Calculated properties

Within LDA, PbCdSSe (R3m) (remark: doubtful: it includes the strain energy of another functional's geometry) is found to have a formation energy per atom of -0.49 eV atom⁻¹. An isolated sheet of CaZnBr4 was studied in PBE, where its VBM depth below vacuum equals 7.30 eV. Within PBE+U, ScCuTe2 (P3m1) is found to have an orientationally averaged effective hole mass (harmonic average) of 0.208 m_0. MgO (Fm-3m) was studied in rSCAN, where its me* equals 0.35 m_0. NbTi3O8 (C2/m) (+1.2% biaxial strain in the (001) plane) was studied in GFN1-xTB (tight binding), where its D(E) averaged from about 0.4 eV below to about 0.4 eV above EF equals 0.404 states/eV per atom, its strain energy per atom equals 2.162 meV per atom and its mean biaxial stress (tension positive) equals 2.902 GPa. NiFe (P4mm) (-1.5% biaxial strain in the (001) plane) was studied in PBE, where its strain component in the direction normal to (001) equals 1.516 %. Within PBEsol, InAlSb2 (Pmc2_1) is found to have a density of 5.048 g cm⁻³, a mean nearest-neighbour distance of 2.700 angstrom, an a-axis lattice constant of 4.466 angstrom, a length of lattice vector b of 7.724 angstrom, a c of 7.349 angstrom and a Sb-site bond length averaged over the 4 nearest neighbours of 2.742 angstrom. Within MACE-MPA-0+D3(BJ) (machine-learned potential), rutile-type zirconium dioxide (+1% biaxial strain in the (001) plane) is found to have a volume of 13.3 Å3/atom. Experiment gives unstrained ZrO2 (P21/c) a volume of 11.74 Å³/atom (diffraction). Within PBE, WHfS4 (P-6m2) is found to have a theoretical energy band gap of 0.00 eV. Within LDA, In4AlP4As (Imm2) (remark: without LO-TO splitting) is found to have a top zone-centre optical mode of 407 cm-1. Within PBE, Si3Ge3N8 (C2) is found to have a me* of 0.34 m_0. Y3NTe3 (P-62m) was studied in PET-OMat-S (machine-learned potential) (remark: without LO-TO splitting), where its top zone-centre optical mode equals 604 cm-1.